Calculated properties

## MgBeSe₂(1 1 0) in I4̄2d, tetragonal
DFT-r2SCAN results
surface energy σ: 0.5 J/m2

## CdI2-type FeCl₂
r²SCAN+rVV10 results
ΔE_f: -1.1 eV atom⁻¹
measured: FeCl2 (R-3m): formation enthalpy -341.8 kJ/mol (298 K, review of thermochemical data)

## Ca₂Ru₅Ga₉ in I4/mmm, tetragonal
DFT-r2SCAN results
V/N: 16 A^3/atom

## BiIn3Te2 in I4/mmm
DFT-HSE06 results
calculated E_gap: 0.0 eV

## pyrite-type RuSe₂
phonons at Γ and the response to a field (r²SCAN) results
low-frequency dielectric constant used as input to AMSET: 20.8
effective polar optical phonon energy: 35 meV

## RbAgHfTe₃ in P2₁/m, monoclinic
Boltzmann equation in r²SCAN+rVV10 results
off-diagonal fraction κ_OD/κ_L at 300 K (BTE, r2SCAN): 10.15 %
κ_ph anisotropy ratio (max/min, 300 K, r2SCAN-BTE): 3.40
worst-direction phonon thermal conductivity k_ph at 300 K (Boltzmann transport, r2SCAN): 0.48 W/(m K)
mean fractional phonon linewidth at T = 300 K from r²SCAN Boltzmann transport calculations: 3.78 %
average lattice thermal conductivity at 300 K from the Boltzmann transport equation with r2SCAN: 1.06 W/(m K)

## NdScSb in I4/mmm, tetragonal
DFT-r2SCAN results
V/N: 28 A^3/atom

## CdGaAlSe₄(1 0 0) in I4̄, tetragonal
DFT-r2SCAN results
ionization energy: 6.2 eV